Zn3InCrO6 (R3m) by r2SCAN → largest spin moment on one atom 2.920 μB
In2GaAlSe6 (R3) by PBEsol → volume 23.1 Å³/atom
wurtzite CdS (P63mc), +3% uniaxial strain along [11-20], other dimensions held by PBE0@PBE → calculated band gap 2.74 eV; vs expt.: unstrained CdS (P63mc): band gap = 2.58 eV (at 1.3 K)
Ga5BP6 (Cm) by PBEsol → static permittivity 12.7
wurtzite zinc monoselenide by HSE06 → calculated smallest direct gap 2.541 eV; vs expt.: band gap = 2.8 eV (wurtzite, 300 K, direct)
IrNiSi2 (P4mm) by PBE → volume 12.9 Å³/atom
alpha-cobalt metal, +0.8% biaxial strain in the (0001) plane by MEAM (force field) → volume 11.2 Å³/atom; vs expt.: unstrained Co (P63/mmc): volume = 11.08 Å³/atom (diffraction)
Au4PbSiP2As2 (Amm2) by LDA (remark: doubtful: it includes the strain energy of another functional's geometry) → energy of formation 0.12 eV/atom
NbMoN2 (P-3m1) by MACE-MPA-0 (machine-learned potential) → volume 10.5 Å³/atom
Al3As2Sb (P3m1) by PBE+D3 → calculated band gap 0.73 eV
CdFeC2O6 (R-3) by PET-OMat-S (machine-learned potential) → volume 11.1 Å³/atom
HfZrS4 (P-3m1) by HSE06 → calculated band gap 1.52 eV
NaMg14V (P-6m2) by MACE-MPA-0 (machine-learned potential) → volume 22.8 Å³/atom
NaBaZrBiO6 (F-43m) by PBE → energy of formation -2.14 eV/atom
HfTa2C2Si (P-3m1), at 10 GPa by r2SCAN → volume 12.9 Å³/atom
CdMg3S2Se2 (Cmm2) by PBE → calculated smallest direct gap 2.224 eV
CSi3O8 (Cmmm) by PBE → hole mass (harmonic mean over directions) 1.382 m_e
B1 lanthanum monoarsenide by SevenNet-l3i5 (machine-learned potential) → volume 29.6 Å³/atom; vs expt.: volume = 28.72 Å³/atom (diffraction)
Ca2RuSnO6 (I4/m) by PBEsol → density of states within about 0.2 eV of the Fermi level 0.504 states/eV per atom, spin polarisation near the Fermi level -99.78 %, largest spin moment on one atom 1.395 μB
Al3AgSn (Cm) by PBEsol → density of states within about 0.2 eV of the Fermi level 0.395 states/eV per atom
Ga4Se3S (P3m1), -4.5% biaxial strain in the (0001) plane, other dimensions held by HSE06@PBE → calculated band gap 2.10 eV
chalcopyrite CuInS2 (I-42d) by PBEsol+D3(BJ) → volume 20.2 Å³/atom; vs expt.: volume = 21.20 Å³/atom (diffraction)
Ta5C6 (P63/mcm) by SevenNet-0 (machine-learned potential) → energy of formation -0.28 eV/atom
La4ZrSi2O12 (R-3) by HSE06@PBE → calculated smallest direct gap 6.261 eV